How well do first-principles methods describe Sr2SnSe5 (P21212)?

### Volume
| source | value | notes |
|---|---|---|
| DFT-PBE | 28.06 Å³/atom | calculated |
| PBE0 | 27.68 Å³/atom | calculated |
| MS2 | 27.28 Å³/atom | calculated |
| rev-vdW-DF2 | 26.97 Å³/atom | calculated |
| AM05 | 26.79 Å³/atom | calculated |
| DFT-HSE06 | 27.68 Å³/atom | calculated |
| DFT-r2SCAN | 27.62 Å³/atom | calculated |
| DFT (LDA) | 25.28 Å³/atom | calculated |
| DFT-PBEsol | 26.27 Å³/atom | calculated |
| vdW-DF3-opt2 | 26.74 Å³/atom | calculated |
| RPBE | 29.67 Å³/atom | calculated |
| r2SCAN+D3 | 26.95 Å³/atom | calculated |
| rVV10 | 28.1 Å³/atom | calculated |
| revPBE | 29.22 Å³/atom | calculated |
| expt. | 26.77 Å³/atom | 293 K, diffraction |
| expt. | 26.99 Å³/atom | 293 K, diffraction |

### Density
| source | value | notes |
|---|---|---|
| r2SCAN+rVV10 | 5.3 g/cm³ | calculated |
| expt. | 5.34 g/cm³ | orthorhombic, 200 K, calculated from X-ray cell |